First-principles data

CaPb2O2Cl2, sheet; hybrid DFT (HSE06); theoretical widest gap near the Fermi level: 4.148 eV; theoretical gap between filled and empty levels: 4.148 eV
Rb2NaErF6 (space group Fm-3m), substitutional Lu on the Er site, 1 in 4; PBEsol0; theoretical widest gap near the Fermi level: 8.108 eV; theoretical gap between filled and empty levels: 8.108 eV; net spin moment of the cell: 9 μB; largest spin moment on one atom: 2.956 μB
RbGeSbBr6 (space group P312), neutral Rb interstitial, 27-atom cell; DD-RSH-CAM (remark: doubtful: the cell's symmetry or starting geometry may have kept it from a lower structure); theoretical widest gap near the Fermi level: 2.232 eV; theoretical gap between filled and empty levels: 2.232 eV; largest spin moment on one atom: 0.554 μB
Cd4SSe3 (space group Pmm2); AM05; theoretical widest gap near the Fermi level: 0.621 eV; theoretical gap between filled and empty levels: 0.621 eV
Ca2SnO4 (space group Pbam), Mn substituting for Ca, 1 in 8; optB86b-vdW+U; theoretical widest gap near the Fermi level: 2.190 eV; theoretical gap between filled and empty levels: 2.190 eV [expt.: undoped Ca2SnO4 (Pbam): band gap 5.05 eV]
Ga5PAs2Sb2 (space group I-4m2), neutral Sb vacancy, 30-atom cell; hybrid DFT (HSE06); theoretical widest gap near the Fermi level: 0.426 eV; theoretical gap between filled and empty levels: 0.000 eV
MgSe (space group Pmmn), S substituting for Se (site 2 of 2), 4.17% S; DFT (r2SCAN); theoretical widest gap near the Fermi level: 3.277 eV; theoretical gap between filled and empty levels: 3.277 eV [expt.: undoped MgSe (zinc blende, F-43m): band gap 4.05 eV (300 K)]
Ba6Ni2SiO7 (space group P1), far pair; r²SCAN0; theoretical widest gap near the Fermi level: 2.213 eV; theoretical gap between filled and empty levels: 2.213 eV; net spin moment of the cell: 6 μB; largest spin moment on one atom: 1.624 μB
KNiAu3C6N6 (space group P312); r²SCAN+rVV10; theoretical widest gap near the Fermi level: 2.660 eV; theoretical gap between filled and empty levels: 2.660 eV
Ba2LaNbO6 (space group C2/m), substitutional P on the O site (5-fold site), 1 in 24; HISS (remark: doubtful); theoretical widest gap near the Fermi level: 1.912 eV
MnSnF6 (space group P-1), substitutional Fe on the Mn site, 1 in 4; BEEF-vdW (remark: doubtful); theoretical widest gap near the Fermi level: 1.288 eV
TiSnPt2Se8, sheet; HSE03; theoretical widest gap near the Fermi level: 1.078 eV; theoretical gap between filled and empty levels: 1.078 eV
cesium hexafluoroiodate(V) (CsIF6) (space group R-3), substitutional O on the F site, 1 in 18; B3PW91; theoretical widest gap near the Fermi level: 3.344 eV; theoretical gap between filled and empty levels: 2.210 eV; net spin moment of the cell: 1 μB; largest spin moment on one atom: 0.220 μB
CdIn2SeTe3 (space group P1), substitutional Zr on the In site (site 1 of 2), 1 in 10; DFT (r2SCAN); theoretical widest gap near the Fermi level: 1.222 eV; theoretical gap between filled and empty levels: 0.085 eV
ordered Sc0.75In0.25N (space group Cmmm); hybrid DFT (HSE06); theoretical widest gap near the Fermi level: 1.784 eV; theoretical gap between filled and empty levels: 1.784 eV
HfZrPtS6 (space group P3m1); HSE06+D3(BJ); theoretical widest gap near the Fermi level: 1.252 eV; theoretical gap between filled and empty levels: 1.252 eV
AgHgSBr (space group Pmma); HISS+SOC; theoretical widest gap near the Fermi level: 3.084 eV; theoretical gap between filled and empty levels: 3.084 eV
ordered Sn0.5Ge0.5O2 (space group Pmmm), substitutional Bi on the Sn site (site 2 of 2), 1 in 6; DFT (r2SCAN); theoretical widest gap near the Fermi level: 0.501 eV; theoretical gap between filled and empty levels: 0.000 eV
ordered Cd0.25Zn0.75O (space group Pmn21), substitutional S on the O site (site 1 of 3), 1 in 16; DD-r²SCANH; theoretical widest gap near the Fermi level: 2.554 eV; theoretical gap between filled and empty levels: 2.554 eV [expt.: Cd0.25Zn0.75O (alloy, P63mc): band gap 2.46 eV (film, near-band-edge luminescence)]
elpasolite Rb2NaInF6; DFT (r2SCAN); theoretical widest gap near the Fermi level: 6.462 eV; theoretical gap between filled and empty levels: 6.462 eV
ordered CsNa0.5Li0.5Te (space group P-4m2), substitutional Ca on the Na site, 1 in 4; v2-sregTM; theoretical widest gap near the Fermi level: 2.449 eV; theoretical gap between filled and empty levels: 0.000 eV
Zn3V2O8 (space group Cmce), Pt substituting for V, 1 in 4; SCAN+rVV10; theoretical widest gap near the Fermi level: 1.151 eV; theoretical gap between filled and empty levels: 1.151 eV [expt.: undoped Zn3V2O8 (Cmce): band gap 2.96 eV (powder, UV-vis absorption edge with integrating sphere)]
ZnTe2V2O10 (space group P-1); HSEsol; theoretical widest gap near the Fermi level: 3.054 eV; theoretical gap between filled and empty levels: 3.054 eV
rhombohedral cadmium metastannate; PBEsol0; theoretical widest gap near the Fermi level: 3.395 eV; theoretical gap between filled and empty levels: 3.395 eV [expt.: band gap 3.07 eV (ilmenite)]
Pb2SnBr6 (space group R-3m), neutral Pb antisite on the Br site (site 2 of 3), 36-atom cell; hybrid DFT (HSE06); theoretical widest gap near the Fermi level: 1.004 eV; theoretical gap between filled and empty levels: 0.943 eV; net spin moment of the cell: 3 μB; largest spin moment on one atom: 1.037 μB
Rb2As3 (space group Fmmm), neutral As vacancy (site 2 of 2), 30-atom cell; hybrid DFT (HSE06) (remark: doubtful); theoretical widest gap near the Fermi level: 0.356 eV
lead(II) squarate (PbC4O4) (space group I41/amd), neutral O self-interstitial, 36-atom cell; HISS; theoretical widest gap near the Fermi level: 3.324 eV; theoretical gap between filled and empty levels: 3.324 eV; net spin moment of the cell: 2 μB; largest spin moment on one atom: 1.770 μB
Al6P5As (space group C222); HSEsol; theoretical widest gap near the Fermi level: 2.033 eV; theoretical gap between filled and empty levels: 2.033 eV
MgTiF6 (space group Fm-3m); WC; theoretical widest gap near the Fermi level: 4.680 eV; theoretical gap between filled and empty levels: 4.680 eV
ordered Cd0.125Zn0.875Se0.125Te0.875 (space group Pm), neutral Zn self-interstitial, 32-atom cell; RS-DDH; theoretical widest gap near the Fermi level: 0.905 eV; theoretical gap between filled and empty levels: 0.905 eV
Ba2CN2BrI (space group Cm), neutral Ba vacancy (site 2 of 2), 28-atom cell; optB88-vdW (remark: doubtful: the moment doesn't fit the electron count, so bands are partly filled on this k-mesh); theoretical widest gap near the Fermi level: 3.582 eV; theoretical gap between filled and empty levels: 0.000 eV
CaMg2Ti2O7 (space group Imm2), neutral Ti vacancy, 24-atom cell; hybrid DFT (HSE06); theoretical widest gap near the Fermi level: 1.429 eV; theoretical gap between filled and empty levels: 1.364 eV; net spin moment of the cell: 4 μB; largest spin moment on one atom: 0.878 μB